Within HSEsol, a (100)-oriented surface of hafnia in P42/nmc, tetragonal (9.0 Å film) is found to have a VBM depth below vacuum of 6.15 eV.
Within DFT-r2SCAN, a (001)-oriented surface of anosovite-type tantalum(V) nitride (20.7 Å film) is found to have a VBM depth below vacuum of 4.96 eV. As measured, Ta3N5 (orthorhombic, Cmcm) has an ionisation energy of 6.2 eV (nanostructure, UPS).
Within DFT-PBEsol, the (110) surface of InGa2P3 in Cmc21 (3.9 Å film) is found to have a VBM depth below vacuum of 5.73 eV.
Within vdW-DF-C09, a (010)-oriented surface of TaNbO5 in Cm, monoclinic (9.6 Å film) is found to have a VBM depth below vacuum of 6.01 eV.